Q: What does DFT-r2SCAN give for V5Si (space group Cmmm) (remark: without LO-TO splitting)?
A: The highest optical phonon frequency at Γ is 397 1/cm.

Task: estimate the DFT (LDA) result for aluminum vanadate (space group F-43m) (remark: without LO-TO splitting).
Answer: highest optical phonon frequency at Γ 1044 1/cm

Q: What does DFT-HSE06 give for Mg2SnSiP4 (space group I-4) (remark: without LO-TO splitting)?
A: The highest optical phonon frequency at Γ is 472 1/cm.

Task: estimate the DFT-PBEsol result for germanium diselenide (space group C222_1) (remark: without LO-TO splitting).
Answer: highest optical phonon frequency at Γ 286 1/cm

Measurements on SiC (3C (zinc blende), F-43m) at ambient pressure find a highest zone-centre phonon of 797.5 cm⁻¹ (292 K, FTIR reflectance).
Q: What does DFT-PBEsol give for silicon carbide (space group I2_12_12_1) (at 15 gigapascals) (remark: without LO-TO splitting)?
A: The highest optical phonon frequency at Γ is 976 1/cm.

Task: estimate the DFT-PBEsol result for MgCdPt2In2 (space group P-4m2) (remark: without LO-TO splitting).
Answer: highest optical phonon frequency at Γ 244 1/cm

Q: What does HISS give for SrMgAu2Zn2 (space group P-3m1) (remark: without LO-TO splitting)?
A: The highest optical phonon frequency at Γ is 220 1/cm.

Measurements on unstrained GaS (β, P63/mmc) find a highest zone-centre phonon of 360.7 cm⁻¹ (298 K, A1g mode, Raman).
Q: What does r²SCAN+D3(BJ) give for 2H-gallium(II) sulfide (ε = +3% along [11-20], all other strain components zero) (remark: without LO-TO splitting)?
A: The highest optical phonon frequency at Γ is 357 1/cm.